Within PET-OMat-S (machine-learned potential), TaMoC₂ (tantalum molybdenum carbide) (P6̄m2, #187) is found to have an average volume per atom of 12.6 Å3/atom. YSc₆N₇ (yttrium scandium nitride) (C2/m, #12) (+2% biaxial strain in the (010) plane) was studied in TPSS, where its average volume per atom equals 12.3 Å3/atom. Within DFT (PBEsol), cubic silver(I) oxide (-1% biaxial strain in the (001) plane) is found to have a crystal density of 7.399 g/cc, a mean distance to the closest neighbouring atom of 2.037 angstrom, a minimum first-shell distance around O of 2.037 angstrom, a largest O–ligand distance in the first coordination shell of 2.037 angstrom and a strain perpendicular to the (001) plane of 1.971 %. Experiment gives unstrained Ag2O (cubic, Pn-3m) a density of 7.14 g/cm³ (289.65 K). Within DFT (PBEsol), ZrTa₃WC₅ (zirconium tantalum tungsten carbide) (Cm, #8) (+0.75% biaxial strain in the (010) plane) is found to have a largest C–ligand distance in the first coordination shell of 2.312 angstrom and a strain perpendicular to the (010) plane of -0.481 %. KLaZr₂O₆ (potassium lanthanum zirconium oxide) (P4/mmm, #123) was studied in DFT (PBE) (remark: without LO-TO splitting), where its highest Γ-point phonon frequency equals 730 cm⁻¹. Within PBE+D3, wurtzite gallium arsenide (P6₃mc, #186) is found to have a Hill-averaged shear modulus G_H of 41.28 GPa, an E_Hill of 102.3 GPa, an energy difference ΔE with respect to the zincblende phase of 12.60 meV/atom, a ν (Hill average) of 0.239 and a H_V (empirical estimate) of 6.233 GPa. In experiments on GaAs (F-43m), the shear modulus is 46.6 GPa and the Young's modulus is 117 GPa. In experiments on GaAs (cubic, F-43m), the Knoop hardness is 750 kgf/mm² (298 K). In experiments on GaAs (sphalerite, F-43m), the Poisson's ratio is 0.29. Within revTPSS, 4H-silicon carbide is found to have an average volume per atom of 10.3 Å3/atom. In the lab, SiC (24-layer polytype, R3m) shows a volume of 10.37 Å³/atom (diffraction). Within rev-vdW-DF2, CrTaTe₄ (chromium tantalum telluride) (P2/m, #10) is found to have a Cr-site bond length averaged over the 6 nearest neighbours of 2.715 angstrom.